GGA-PBEsol run on Mg2SnGeO6 (space group Cm) finished: calculated E_gap = 0.39 eV
GGA-PBE run on intermetallic TiTaAl2 (space group P3m1), (0001) plane strained biaxially by +1.2% finished: mean atomic volume = 17.5 Å³ per atom
GGA-PBEsol run on NaMg4LaBi4 (space group P2/m) finished: enthalpy of formation = -0.48 eV per atom
GGA-PBEsol run on Li2CoGeO4 (space group P2/m), uniaxial strain ∥ [010]: +2%, transverse dimensions constant finished: mean nearest-neighbor separation = 1.986 Å, shortest Ge nearest-neighbour distance = 1.876 Å, longest Ge–X distance (X = first-shell neighbor) = 1.976 Å
GGA-PBE run on wurtzite AlSb, (10-10) plane strained biaxially by +1% (remark: without LO-TO splitting) finished: maximum zone-center phonon frequency (no LO-TO splitting) = 305 cm^-1; vs experimental value: unstrained AlSb (F-43m): highest zone-centre phonon = 319 cm⁻¹ (infrared reststrahlen reflectivity)
PBE0 run on low quartz (SiO2) finished: calculated E_gap = 8.27 eV; vs experimental value: band gap = 9.0 eV (quartz, approximate)
HSE run on BiSbSe3, 2D sheet, -1.2% in-plane biaxial strain finished: calculated smallest direct gap = 1.528 eV
GFN1-xTB (tight binding) run on NbMoS3Se (space group P3m1), +2.4% (10-10) biaxial strain, out-of-plane dimension fixed finished: electronic density of states near the Fermi level (within about 0.2 eV) = 0.788 states/eV per atom, strain energy Es = 7.094 meV per atom, average in-plane stress (tensile positive) = 2.497 GPa
WC run on intermetallic Ta7Fe6 (space group R-3m) (remark: doubtful: it includes the strain energy of another functional's geometry) finished: enthalpy of formation = -0.22 eV per atom
GGA-PBEsol run on WCrSi4 (space group Cmmm), +1.6% biaxial strain in the (001) plane finished: electronic density of states near the Fermi level (within about 0.2 eV) = 0.122 states/eV per atom, strain energy Es = 10.50 meV per atom, average in-plane stress (tensile positive) = 8.230 GPa
vdW-DF-cx run on Rh2Bi (space group Fm-3m) finished: elastic stiffness c44 = 29.33 GPa, Poisson's ratio (Hill) = 0.402, vL (polycrystal) = 3.888 km s⁻¹, polycrystalline transverse sound velocity = 1.573 km s⁻¹, Debye temperature from elastic constants = 195.7 K
r²SCAN run on MgZnO2 (space group R-3m) (remark: doubtful: it includes the strain energy of another functional's geometry) finished: enthalpy of formation = -2.30 eV per atom
PBE+D3 run on ZnAuGaO4 (zinc gold gallium oxide) (space group R3m) (remark: doubtful: it includes the strain energy of another functional's geometry) finished: enthalpy of formation = -0.99 eV per atom
r²SCAN run on intermetallic ThPd (space group Pnma) finished: unit-cell edge length a = 7.306 Å, b-axis length = 4.573 Å, lattice parameter c = 5.846 Å, calculated density = 11.51 g/cm^3, mean nearest-neighbor separation = 2.990 Å, shortest Th nearest-neighbour distance = 3.026 Å; vs experimental value: a = 7.249, b = 4.571, c = 5.856 Å (diffraction, on the paper's own axes)
MACE-MPA-0 (machine-learned potential) run on InGaS2, sheet, -1% biaxial strain in its plane finished: lowest q = 0 optical phonon frequency ν_opt (minus sign if imaginary) = 59.60 cm^-1
MACE-MPA-0 (machine-learned potential) run on HfVC (hafnium vanadium carbide) (space group P3m1) finished: bulk modulus K = 150 GPa
PET-OMat-S (machine-learned potential) run on WSiC2 (space group P3m1) finished: elastic stiffness c44 = 37.01 GPa, Poisson's ratio (Hill) = 0.353, vL (polycrystal) = 6.147 km s⁻¹, polycrystalline transverse sound velocity = 2.929 km s⁻¹, Debye temperature from elastic constants = 432.4 K
r2SCAN+SOC run on hcp Zn (space group P63/mmc) (remark: doubtful) finished: electronic density of states near the Fermi level (within about 0.2 eV) = 0.172 states/eV per atom
GGA-PBEsol run on intermetallic TaVRe (space group Imma) finished: mean atomic volume = 15.3 Å³ per atom
r²SCAN run on CaCu5-type SrCu5, (0001) plane strained biaxially by +1.5% finished: strain along the (0001) plane normal = -1.166 %
r²SCAN run on Hf2W2NbN5 (hafnium tungsten niobium nitride) (space group Cm), in the unit cell of Hf2Ti2NbN5 finished: electronic density of states near the Fermi level (within about 0.2 eV) = 0.286 states/eV per atom
MS2 run on intermetallic Ca3Pb (space group Pm-3m), (110) plane strained biaxially by +2% (remark: doubtful: the average over energy may be far from the value at the Fermi level itself, and can even change the other way) finished: electronic density of states near the Fermi level (within about 0.2 eV) = 0.385 states/eV per atom, mean Fermi velocity ⟨vF⟩ = 1.542 10⁵ m/s
GGA-PBEsol run on intermetallic NbAg (space group P4/mmm), +3% (001) biaxial strain, out-of-plane dimension fixed finished: calculated E_gap = 0.00 eV
GGA-PBEsol run on ScNbO4 (scandium niobium oxide) (space group P-4m2) finished: enthalpy of formation = -3.08 eV per atom
HSE run on LiCo2O3 (lithium cobalt oxide) (space group C2/c) finished: largest atomic spin magnetic moment = 2.589 μB
TPSS run on Rb2KAlF6 (rubidium potassium aluminum fluoride) (space group Fm-3m) finished: enthalpy of formation = -3.18 eV per atom
LDA run on body-centered cubic Ni finished: unit-cell edge length a = 2.720 Å, calculated density = 9.684 g/cm^3, mean nearest-neighbor separation = 2.356 Å; vs experimental value: Ni (bcc, Im-3m): a = 2.82 Å (film, for GaAs(001), epitaxial on GaAs(001), grown at 170 K); Ni (cubic, Fm-3m): density = 8.9 g/cm³ (293 K)
revTPSS run on ScB5N6 (space group P-62m) (remark: doubtful: it includes the strain energy of another functional's geometry) finished: enthalpy of formation = -0.88 eV per atom
PET-OMat-S (machine-learned potential) run on In4TeSe2S (space group Cm) finished: enthalpy of formation = -0.41 eV per atom
revPBE run on NaAgClI (space group P4/mmm) finished: mean atomic volume = 29.6 Å³ per atom
vdW-DF-cx run on Sc2AlP3 (scandium aluminum phosphide) (space group P-6m2) finished: enthalpy of formation = -1.05 eV per atom
GGA-PBEsol run on 4H-Ge (space group P63/mmc) finished: mean atomic volume = 22.8 Å³ per atom; vs experimental value: Ge (Fd-3m): volume = 22.64 Å³/atom (298 K, diffraction)